formula  space group  system  expt.  theory  remark  result
diamond cubic silicon  Fd-3m  -  shear modulus = 66.2 GPa, Young's modulus = 165 GPa, C11 = 166 GPa (diamond, single crystal, pure), C12 = 63.9 GPa (cubic, single crystal, 298 K), C44 = 79.6 GPa (diamond, single crystal, pure), Poisson's ratio = 0.279  spline MEAM (force field)  -  shear modulus (Hill average) 48.19 GPa; Young's modulus (Hill average) 124.5 GPa; elastic constant C11 141.5 GPa; elastic constant C12 78.74 GPa; elastic constant C44 64.27 GPa; Poisson's ratio (Hill average) 0.292
MnZn2S3  I-4m2  -  -  MACE-MPA-0 (machine-learned potential)  -  shear modulus (Hill average) 22.08 GPa; Young's modulus (Hill average) 59.52 GPa; highest zone-centre vibration of the computed cell 308.8 cm⁻¹; Poisson's ratio (Hill average) 0.348; longitudinal speed of sound in a polycrystal 5.014 km/s; transverse speed of sound in a polycrystal 2.423 km/s
NbMoRu3Co3  Pm  -  -  SevenNet-l3i5 (machine-learned potential)  -  shear modulus (Hill average) 41.77 GPa; Young's modulus (Hill average) 118.5 GPa
TiMoAl6  C2/m  -  -  EAM (force field)  doubtful: it relaxed to a cell whose proportions differ from the given one's by over 8%  shear modulus (Hill average) 20.79 GPa; Young's modulus (Hill average) 54.92 GPa; Poisson's ratio (Hill average) 0.321; longitudinal speed of sound in a polycrystal 4.592 km/s; transverse speed of sound in a polycrystal 2.360 km/s; elastic Debye temperature 306.1 K
ZrIr4Ag  F-43m  -  -  SevenNet-l3i5 (machine-learned potential)  -  shear modulus (Hill average) 49.49 GPa; Young's modulus (Hill average) 138.7 GPa; elastic constant C11 264.7 GPa; elastic constant C12 217.5 GPa; elastic constant C44 80.82 GPa
Ga3As2Sb  P3m1  at the lattice parameters of In3As2Sb  -  PET-OMAD-S (machine-learned potential)  -  shear modulus (Hill average) 25.01 GPa; Young's modulus (Hill average) 51.76 GPa; elastic constant C11 53.57 GPa; elastic constant C12 2.62 GPa; elastic constant C13 -0.40 GPa; elastic constant C33 56.17 GPa
ZrTiTa4Si12  P2  -  -  PET-MAD-S 1.6 (machine-learned potential)  -  shear modulus (Hill average) 130.3 GPa; Young's modulus (Hill average) 305.3 GPa; Poisson's ratio (Hill average) 0.171; longitudinal speed of sound in a polycrystal 6.565 km/s; transverse speed of sound in a polycrystal 4.134 km/s; elastic Debye temperature 555.4 K
KB3C5  Amm2  -  -  SevenNet-l3i5 (machine-learned potential)  -  shear modulus (Hill average) 33.69 GPa; Young's modulus (Hill average) 89.42 GPa
silver gallium telluride  I-42d  -  -  DFT (LDA)  -  shear modulus (Hill average) 19.75 GPa; Young's modulus (Hill average) 52.76 GPa; elastic constant C11 71.70 GPa; elastic constant C12 45.76 GPa; elastic constant C13 45.14 GPa
CuScW2O8  P2  -  -  SevenNet-0 (machine-learned potential)  -  shear modulus (Hill average) 35.46 GPa; Young's modulus (Hill average) 97.13 GPa; Poisson's ratio (Hill average) 0.369; longitudinal speed of sound in a polycrystal 4.945 km/s; transverse speed of sound in a polycrystal 2.249 km/s; elastic Debye temperature 330.4 K
FeCoNi  Imm2  -  FeCoNi (Fm-3m): Young's modulus = 162 GPa (polycrystal); FeCoNi (fcc, Fm-3m): shear modulus = 62.1 GPa  PET-OMat-S (machine-learned potential)  -  shear modulus (Hill average) 69.76 GPa; Young's modulus (Hill average) 183.8 GPa
Sc2TiBiO6  R3  -  -  MACE-MPA-0 (machine-learned potential)  -  shear modulus (Hill average) 49.38 GPa; Young's modulus (Hill average) 132.2 GPa; elastic constant C11 225.7 GPa; elastic constant C12 124.3 GPa; elastic constant C13 91.30 GPa; elastic constant C33 181.4 GPa
lime (CaO)  -  -  shear modulus = 81.2 GPa (cubic), Young's modulus = 200 GPa (ceramic), C11 = 224 GPa (cubic), C12 = 59 GPa (NaCl type, single crystal, 298 K, adiabatic), C44 = 81 GPa (single crystal, single-crystal ultrasonics), Poisson's ratio = 0.218 (rock salt, single crystal, 298 K, Hill average from single-crystal constants, ultrasonic pulse)  MACE-MPA-0 (machine-learned potential)  -  shear modulus (Hill average) 75.61 GPa; Young's modulus (Hill average) 183.4 GPa; elastic constant C11 202.1 GPa; elastic constant C12 58.78 GPa; elastic constant C44 78.37 GPa; Poisson's ratio (Hill average) 0.213
barium selenide  Fm-3m  at the lattice parameters of BaS  -  PET-OMat-S+D3(BJ) (machine-learned potential)  -  shear modulus (Hill average) 24.97 GPa; Young's modulus (Hill average) 65.43 GPa; elastic constant C11 142.6 GPa; elastic constant C12 14.91 GPa; elastic constant C44 11.70 GPa; Poisson's ratio (Hill average) 0.310
InPb  R-3m  -  -  PET-OMat-S (machine-learned potential)  -  shear modulus (Hill average) 6.55 GPa; Young's modulus (Hill average) 18.55 GPa; elastic constant C11 47.41 GPa; elastic constant C12 37.11 GPa; elastic constant C13 26.16 GPa; elastic constant C33 57.59 GPa
lanthanum yttrium oxide  P3m1  -  -  DFT (LDA)  -  shear modulus (Hill average) 44.29 GPa; Young's modulus (Hill average) 120.6 GPa; elastic constant C11 240.7 GPa; elastic constant C12 156.6 GPa; elastic constant C13 98.86 GPa